| Crystal | Space group | System | Method | Result | experiment |
|---|---|---|---|---|---|
| NaPdPSe4 | I4/mcm | - | r2SCAN+rVV10 | electron effective mass 0.45 m₀ | - |
| Sr₂PbGe₂ | Cmmm, No. 65 | - | r2SCAN | principal EFG component Vzz at the Sr site 2.16 ×10²¹ V/m²; asymmetry parameter η of the Sr EFG tensor 0.78; magnitude of the Sr quadrupole coupling constant 16.0 MHz; highest Sr NQR frequency 2.52 MHz; principal EFG component Vzz at the Pb site -52.1 ×10²¹ V/m²; asymmetry parameter η of the Pb EFG tensor 0.85 | - |
| BaSrF4 | P4/mmm | - | r2SCAN | VB1–VB2 splitting 0.08 eV | - |
| AcMgON | Pca21 | - | r2SCAN | formation energy per atom -2.07 eV per atom | - |
| BiScCr2O6 | R3 | - | r2SCAN+U | incompressibility 173 GPa | - |
| K₂Zr(BO₃)₂ | R-3m, No. 166 | - | r2SCAN | principal EFG component Vzz at the K site 1.75 ×10²¹ V/m²; asymmetry parameter η of the K EFG tensor 0.00; magnitude of the K quadrupole coupling constant 2.55 MHz; highest K NQR frequency 1.27 MHz; principal EFG component Vzz at the Zr site 1.51 ×10²¹ V/m²; asymmetry parameter η of the Zr EFG tensor 0.00 | - |
| Li₂PaRuO₆ | R-3, No. 148 | - | r2SCAN | principal EFG component Vzz at the Li site 0.166 ×10²¹ V/m²; asymmetry parameter η of the Li EFG tensor 0.01; magnitude of the Li quadrupole coupling constant 0.161 MHz; highest Li NQR frequency 0.080 MHz; principal EFG component Vzz at the Ru site -0.34 ×10²¹ V/m²; asymmetry parameter η of the Ru EFG tensor 0.69 | - |
| Ba₄Mn₃ThO₁₂ | R-3m, No. 166 | - | r2SCAN+U | principal EFG component Vzz at the Th site -14.4 ×10²¹ V/m²; asymmetry parameter η of the Th EFG tensor 0.04; magnitude of the Th quadrupole coupling constant 1081 MHz; highest Th NQR frequency 324 MHz | - |
| Pd₆Al₅ | Immm, No. 71 | - | r2SCAN | bare Drude plasma energy 5.78 eV; minimum principal-axis bare plasma energy ħω_p,min 5.27 eV; energy of the lowest plasmon mode 17.44 eV; −ε1/ε2 at 633 nm 1.3; solar absorptivity of the opaque material 30 %; VLT (10 nm film) 47 % | - |
| LiH₃F₄ | R-3c, No. 167 | - | r2SCAN + spin-orbit coupling | r2SCAN band gap with spin-orbit coupling 8.80 eV | - |
| Ba₄Te₃Br₂ | C2/m, No. 12 | - | r2SCAN+rVV10 | calculated min. direct gap 2.63 eV; bandgap calculated with spin–orbit coupling (SOC) 2.22 eV | - |
| TlUSeS2 | Pmmn | - | r2SCAN+rVV10 | average QTAIM atomic volume of Tl 29.6 Å3; average QTAIM atomic volume of U 18.5 Å3; average QTAIM atomic volume of Se 31.9 Å3; average QTAIM atomic volume of S 25.5 Å3 | - |
| tin(IV) fluoride | Ccce, No. 68 | - | r2SCAN+rVV10 | average volume per atom 11.6 Å3/atom | SnF4 (I4/mmm): volume 13.01 Å³/atom (diffraction) |
| Zr₂FeCu | Fm-3m, No. 225 | - | r2SCAN | magnetization 0.051 T; electron spin polarisation at εF -2 % | - |
| Zr8Fe2Ni | C2/m | - | r2SCAN | average volume per atom 19.6 Å3/atom | - |
| TiV₅Ga₂ | P-4m2, No. 115 | - | r2SCAN | formation energy per atom -0.25 eV per atom | - |
| Na₂Lu₃(TeO₃)₄I₃ | P2/c, No. 13 | - | r2SCAN | formation energy per atom -2.05 eV per atom | - |
| Zr₆In₂S | Fm-3m, No. 225 | - | HSE06 | calculated band-gap energy 0.13 eV | - |
| RbGeF₅ | P4/mmm, No. 123 | - | r2SCAN | DOS effective mass md* of the conduction band 0.67 m₀; Nc at 300 K 1.4e+19 cm^-3; gap to the next-higher conduction band 2.94 eV; hole effective mass mh* 5.0 m₀; effective hole mass for density of states calculations 9.7 m₀; effective DOS Nv (T = 300 K) 7.6e+20 cm^-3 | - |
| C₆H₁₄Mo₂N₂O₈S₄Zn | P2₁, No. 4 | - | r2SCAN+rVV10 | mean net atomic charge of S from Bader analysis -0.60 e | - |
| trimanganese silicide | Fm-3m, No. 225 | - | r2SCAN | N(EF) 0.52 per eV per atom | - |
| La₆Mg₅Ag | Cmmm, No. 65 | - | r2SCAN | average volume per atom 30.8 Å3/atom | - |
| PdAg₄ | C2/m, No. 12 | - | r2SCAN | N(EF) 0.26 per eV per atom | - |
| Er₂Fe₃Si₅ | P4/mnc, No. 128 | - | r2SCAN | Er 5d contribution to N(EF) in states per eV per Er atom 0.26; Fe 3d contribution to N(EF) in states per eV per Fe atom 0.63; Si 3p contribution to N(EF) in states per eV per Si atom 0.10 | - |
| ZrTaTe₄ | C2/m, No. 12 | - | r2SCAN+rVV10 | magnitude of the Ta quadrupole coupling constant 1255 MHz; highest Ta NQR frequency 266 MHz | - |
| SrPt₂In₃ | Cmcm, No. 63 | - | r2SCAN | density of states at the Fermi level with spin-orbit coupling 0.35 per eV per atom | - |
| potassium tetrabromoplatinate(II) | P4/mmm, No. 123 | - | r2SCAN+rVV10 | incompressibility 15 GPa | - |
| SrRh₂InSi | P4/nmm, No. 129 | - | r2SCAN | imaginary part of the interband dielectric function at 0.5 eV 45; imaginary part of the interband dielectric function at 0.75 eV 54; imaginary part of the interband dielectric function at 1 eV 35; imaginary part of the interband dielectric function at 1.25 eV 25; imaginary part of the interband dielectric function at 1.5 eV 25; imaginary part of the interband dielectric function at 2 eV 15 | - |
| GdRuO₃ perovskite | - | - | r2SCAN | calculated band-gap energy 0.28 eV | - |
| Ti12InSn3 | Pmmm | 119Sn Mössbauer spectrum | r2SCAN | average Mössbauer isomer shift (IS) referenced to CaSnO₃ or SnO₂ 1.48 mm/s | - |
| Cs₂KLaF₆ | P2₁/c, No. 14 | - | r2SCAN | formation energy relative to the convex hull 20 meV per atom; cohesive energy 4.68 eV per atom; calculated density 4.08 g/cm³ | - |
| CdReO₄F | C2/m, No. 12 | - | r2SCAN | number of 4d electrons per cadmium atom in filled states 9.9; mean energy of the filled cadmium 4d states measured from the valence band edge -5.26 eV; number of 5d electrons per rhenium atom in filled states 3.8; mean energy of the filled rhenium 5d states measured from the valence band edge -4.40 eV; number of 2p electrons per oxygen atom in filled states 4.8; mean energy of the filled oxygen 2p states measured from the valence band edge -2.29 eV | - |